With DFT-PBEsol, we obtain for LaCu$_2$BiO$_2$Se$_2$ (space group #99) (+0.5% biaxial strain in the (100) plane) a volume per atom of 17.2 A^3/atom.

Calculations on Ga$_2$TaAsO$_8$ (space group #65) (-2.4% biaxial strain in the (010) plane) with hybrid DFT (HSE06) yield a volume per atom of 9.8 A^3/atom.

With DFT (r2SCAN), we obtain for Ta5VCN5 (space group P3m1) a volume per atom of 10.5 A^3/atom.

With DFT (r2SCAN), we obtain for InAl$_2$N$_3$ (space group #119) (at 20 GPa) a volume per atom of 10.9 A^3/atom.

With HISS, we obtain for Ag$_2$SCl$_6$ (space group #12) a volume per atom of 23.9 A^3/atom.

Calculations on TaMo4 (space group I4/m) with OFR2 yield a volume per atom of 15.9 A^3/atom.

With rigid-ion Morse (force field), we obtain for Ruddlesden-Popper dibarium stannate (space group #139) (+1.5% uniaxial strain along [100]) a volume per atom of 16.5 A^3/atom. As measured, unstrained Ba2SnO4 (I4/mmm) has a volume of 16.17 Å³/atom (diffraction).

Calculations on Cu$_2$Te$_2$S (space group #12) with HSE03 yield a volume per atom of 23.0 A^3/atom.

Calculations on Sn$_2$Si$_2$CGe$_3$ (space group #25) with hybrid DFT (HSE06) yield a volume per atom of 21.3 A^3/atom.

With DFT (r2SCAN), we obtain for IrRhZnAl (space group #216) (-0.8% biaxial strain in the (110) plane) a volume per atom of 13.2 A^3/atom.

Calculations on LaGa$_2$ (space group #191) with vdW-DF2 yield a volume per atom of 26.4 A^3/atom. In experiments on it, the volume is 23.72 Å³/atom (293 K, diffraction).

Calculations on Rb4HgP2 (space group R-3m) with BEEF-vdW yield a volume per atom of 42.3 A^3/atom.

With DFT (r2SCAN), we obtain for In5Ge (space group P2/m) a volume per atom of 25.2 A^3/atom.

Calculations on Ca$_3$La$_3$Rh$_3$PdPt$_2$ (space group #5) with HISS yield a volume per atom of 23.5 A^3/atom.

Calculations on K$_2$HgSe (space group #225) with DFT-PBEsol yield a volume per atom of 30.3 A^3/atom.

With SevenNet-0 (machine-learned potential), we obtain for Mg$_2$La$_2$Ag$_2$SiGe$_3$ (space group #5) a volume per atom of 21.4 A^3/atom.